formula  symmetry  system  method  remark  result  experiment
Sc2NbZn  P4/mmm  -  SevenNet-l3i5 (machine-learned potential)  -  bulk modulus 79 GPa  -
intermetallic PtCu3  R-3m  (11-20) facet, 6.6 Å film  r2SCAN+D3(BJ)-ATM  -  work function 4.58 eV  -
orthorhombic La2CoO4  -  -  PBEsol  doubtful  energy of formation -2.69 eV per atom  -
cubic TiC  -  Cd replacing Ti, 1 in 16  optB86b-vdW  doubtful: it includes the strain energy of another functional's geometry  substitution energy 7.50 eV  -
Co4 P1 Si3 Y2  P4mm  neutral Si monovacancy (site 3 of 3), 40-atom cell, from the pure elements  r2SCAN  doubtful  defect formation energy 3.63 eV  -
Ge1 O1  Pca21  2D sheet, 2 layers  rVV10  -  electron affinity 2.95 eV  -
intermetallic Ca2PdAu  P21/m  (010) facet, 6.7 Å film  HSE06  -  work function 3.15 eV  -
Ta4Ti2SnPb  C2  -  BEEF-vdW  doubtful: it includes the strain energy of another functional's geometry  energy of formation 0.08 eV per atom  -
Nb1 S2 Se2 W1  P3m1  neutral Nb monovacancy (next to 6 Se), 48-atom cell  r2SCAN+rVV10  -  density of states within about 0.4 eV of the Fermi level 0.289 states/eV per atom  -
pyroxene-type BiGaO3  -  As replacing Bi, 1 in 8  HSE06  -  calculated widest gap near the Fermi level 3.120 eV; calculated gap between filled and empty levels 3.120 eV  -
vanadium ruthenium germanide (VRu3Ge2)  P4/mmm  -  HSE06  -  calculated band gap 0.00 eV  -
intermetallic Ca4RhAg3  R-3m  neutral Ca monovacancy (next to 5 Ag, 6 Ca and 3 Rh), 32-atom cell, from the pure elements  PET-OMat-S (machine-learned potential)  -  defect formation energy 1.50 eV  -
intermetallic Co2Ag3Cu  P3m1  (11-20) facet, 6.7 Å film  HSE06  -  density of states within about 0.2 eV of the Fermi level 0.209 states/eV per atom; spin polarisation near the Fermi level -1.90 %; largest spin moment on one atom 2.187 μB  -
lanthanum cobalt iridium germanide (LaCoIrGe2)  I-4m2  -  LDA  -  density of states within about 0.2 eV of the Fermi level 0.617 states/eV per atom  -
BaPd2Al  R-3m  Zn substituting for Al, 1 in 8  r2SCAN+rVV10  -  substitution energy 0.58 eV  -
AlCl3  R-3  -  r2SCAN+rVV10  -  volume 22.0 Å³ per atom  AlCl3 (C2/m): volume = 22.09 Å³/atom (diffraction)
Cd4 S1 Se4 Zn1  R3m  (11-20) facet, 4.2 Å film  HISS  -  ionization potential 6.69 eV  -
BaYP2O8  P-3m1  Si substituting for P, 1 in 6  PBEsol  -  density of states within about 0.4 eV of the Fermi level 0.768 states/eV per atom  -
K2LiBO3  C2  Hg substituting for B, 1 in 4  r2SCAN  -  net spin moment of the cell 1 μB; largest spin moment on one atom 0.623 μB  -
SrAl2Te4  Cccm  Si substituting for Al, 1 in 8  BEEF-vdW  doubtful: it includes the strain energy of another functional's geometry  substitution energy 1.84 eV  -
As4 B1 Ga2 In1  R3m  -  PBEsol  -  bulk modulus 72 GPa  -
L12 CrPt3  Pm-3m  Zr substituting for Cr, 1 in 8  MACE-MPA-0 (machine-learned potential)  -  substitution energy -2.66 eV  -
sodium cadmium tin oxide (Na2CdSnO4)  P2/m  neutral Sn on the Cd site, 32-atom cell, from the pure elements  HSE06  doubtful: it includes the strain energy of another functional's geometry  defect formation energy 1.82 eV  -
N1 O1 Y2  R-3m  (11-20) facet, 10.2 Å film  HSE06  -  density of states within about 0.2 eV of the Fermi level 0.232 states/eV per atom  -